DFT results

Calculations on the V_Hf× defect in Ti2HfCN2 in No. 107 (30-site supercell) with GGA-PBEsol yield a density of states within about 0.4 eV of the Fermi level of 0.270 states/eV per atom.
Calculations on a (001)-cut slab of LiZn (thickness of about 7 Å, with substitution of the outermost Li by Cd) with LDA yield a work function of 4.25 eV.
With GGA-PBE, we obtain for the Al_Zr× defect in ZrAlB4 in No. 47 (24-atom simulation cell, with respect to the elemental phases) a formation energy of 3.19 eV.
In the lab, Ti2O3 (Pnma) shows a = 7.824, b = 2.85, c = 8.121 Å (powder, synchrotron X-ray diffraction, on the paper's own axes). In the lab, Ti2O3 (hexagonal, R-3c) shows a density of 4.6 g/cm³ (theoretical density). Calculations on Th2S3-type Ti2O3 in Pnma with GGA-PBE yield a lattice constant a of 7.880 Å, a lattice constant b of 2.854 Å, a lattice constant c of 8.196 Å, a density of 5.180 g/cm³, a mean distance to the nearest neighbour of 2.054 Å and a shortest distance between two atoms of 2.002 Å.
Calculations on the (0001) surface of dhcp Al in P63/mmc (7.1 Å film) with r²SCAN yield a density of states within about 0.2 eV of the Fermi level of 0.338 states/eV per atom.
Calculations on AlInGa4Se3S3 in No. 8 with LDA yield a volume of 23.0 Å³/atom.
Calculations on Zn2GeSiN4 in P21 with GGA-PBEsol yield a volume of 10.8 Å³/atom.
With vdW-DF-C09, we obtain for hcp Ag in P63/mmc a density of states within about 0.4 eV of the Fermi level of 0.282 states/eV per atom.
With r²SCAN, we obtain for IrNiCuAl3(110) surface in No. 99 (thickness t = 4.2 Å) a work function of 4.83 eV.
Calculations on RuWO5(010) surface in No. 38 (thickness t = 7.8 Å) with LDA (remark: doubtful: it includes the strain energy of another functional's geometry) yield a surface energy of 1.02 J/m2.
With PBE+D3, we obtain for tetragonal CsO2(100) surface (thickness t = 11.2 Å) a work function of 3.70 eV.
Calculations on GdCo5 in No. 191 with MACE-MPA-0 (machine-learned potential) (remark: not the ground state) yield a formation energy of -0.09 eV/atom.
Calculations on ordered Ga0.5Al0.5P in No. 160 with PBE+D3(BJ) (remark: doubtful: it includes the strain energy of another functional's geometry) yield a formation energy of -0.50 eV/atom.
With SevenNet-l3i5+D3(BJ) (machine-learned potential), we obtain for Ba2ZrPbO6 in No. 87 a transverse speed of sound in a polycrystal of 2.571 km/s and an elastic Debye temperature of 344.3 K.
With rev-vdW-DF2, we obtain for a 2D slab of ZrSSe in No. 164 (2-layer) a mean distance to the nearest neighbour of 2.607 Å, a height between the outermost atoms of 9.004 Å and a mean spacing of the layers of 5.895 Å.
Calculations on the Sn_Hf× defect (site 3 of 3) in SnHf3O8 in No. 156 (36-atom simulation cell, with respect to the elemental phases) with MACE-MPA-0+D3(BJ) (machine-learned potential) yield a formation energy of 6.28 eV.
Calculations on the Sn_In defect in ZnInAlS4 in No. 160 (substitution level 1/4) with PBE+D3(BJ) (remark: doubtful: it includes the strain energy of another functional's geometry) yield a substitution energy of 0.83 eV.
Measurements on MgGeN2 (Pna21) find a band gap of 4.28 eV (film, optical transmittance). Calculations on orthorhombic MgGeN2(010) surface in No. 33 (thickness t = 10.0 Å) with LDA yield a calculated smallest direct gap of 2.050 eV.
With r²SCAN, we obtain for the As_Te defect in CdZn3S2Te2 in No. 35 (25% As-doped) a lattice constant a of 7.869 Å, a lattice constant b of 8.326 Å, a lattice constant c of 5.955 Å, a mean distance from the doped site to its 4 nearest neighbours of 2.458 Å and a change in volume per atom of -3.514 %.
With PBE0@PBE, we obtain for NaAlSSe(11-20) surface in No. 160 (thickness t = 5.4 Å) a calculated smallest direct gap of 3.417 eV.
In the lab, Cu (Fm-3m) shows a mean surface energy of 1.67 J/m² (near melting point). Calculations on fcc Cu(311) surface (thickness t = 10.7 Å) with EAM (force field) yield a surface energy of 1.41 J/m2.
Calculations on the Nb_Ti defect in TiSi in No. 65 (6.25% Nb-doped) with GGA-PBEsol yield a density of states within about 0.4 eV of the Fermi level of 0.594 states/eV per atom.
With r2SCAN+D3(BJ), we obtain for a 2D slab of Bi2Sb2Se3Te3 in No. 6 (2-layer) a calculated smallest direct gap of 0.525 eV.
Calculations on the (100) surface of Ga4AlSb5 in Imm2 (6.6 Å film) with PET-OMat-S (machine-learned potential) yield a surface energy of 0.48 J/m2.